Calculated properties

Crystal, Symmetry, System, Theory, Volume [Å³ per atom], experiment
D03-ordered triiron aluminide, -, "biaxial ε_∥ = +2%, (001) plane", DFT-HSE06, 13, -
Sn7Ge3PbSi, P3m1, at 1.5 GPa, DFT-r2SCAN, 30, -
SnPbGe₄S₂Te₄, Cm, "biaxial ε_∥ = +1.5%, (001) plane", PET-OMAD-S (machine-learned potential), 26, -
Cs₂CdSe₂, Ibam, -, DFT-PBEsol, 37, -
TlRhF₆, R3̄, -, DFT-PBEsol, 14, -
BeZnS2, Pmn21, -, DFT-PBEsol, 17, -
Ta₂Ti₂CN, P3m1, -, DFT-r2SCAN, 13, -
tantalum diphosphide (TaP₂), P6/mmm, -, DFT-r2SCAN, 15, -
HfSn₄Se₉Te, P3m1, -, DFT (LDA), 25, -
NbMo2Si6, C222, -1% biaxial strain in the (001) plane, DFT-HSE06, 13, -
In4Te3N, Pm-3m, -, DFT-PBEsol, 26, -
rock-salt zirconium monosulfide, -, -, PET-OMat-S (machine-learned potential), 18, ZrS (P4/nmm): volume = 19.88 Å³/atom (diffraction)
ScCdNi₄, F4̄3m, -, WC, 13, -
SnGeSSe3, P3m1, -, rVV10, 25, -
Cu4Zr2Se5S, Cm, -, SG4, 20, -
CsLuGaF7, Amm2, -, DFT-r2SCAN, 15, -
LiIrS₂, R3̄m, -, DFT-PBEsol, 16, -
ScIrCoIn, F4̄3m, -, DFT-HSE06, 16, -
Li3Ru, P63/mmc, -, MACE-MPA-0 (machine-learned potential), 14, -
NbGeAs, I4mm, -, DFT-r2SCAN, 16, -
Cs₂K₃LiF₆, C2, -, DFT-PBEsol, 20, -
Ti₂Ge, Fmmm, -, DFT-HSE06, 16, -
ZrTi₂Pt₃Si₃, P3m1, "biaxial ε_∥ = -1%, (0001) plane", SCAN+rVV10, 17, -
Cs3Na3As2, R-3m, -, DFT (LDA), 36, -
Cu₄Si, I4/m, uniaxially strained by +1.5% along [001], DFT-HSE06, 12, -
PdIn₂, I4/mcm, "biaxial ε_∥ = -1.6%, (100) plane", DFT-r2SCAN, 20, -
B₄AsSb₃, R3m, -, MACE-MPA-0 (machine-learned potential), 17, -
InAlBP3, Cm, +1.2% uniaxial strain along [010], DFT-PBEsol, 19, -
Ca₂Mg₃CdSb₄, Cm, -, PET-OMAD-S (machine-learned potential), 28, -
W₃MoO₈, Pmm2, -, HSE06+D3(BJ), 11, -
BaCaN4, C2, -, PET-OMat-S (machine-learned potential), 16, -
Ba₄SiGeO₄Se₄, Pm, -, r²SCAN+rVV10, 23, -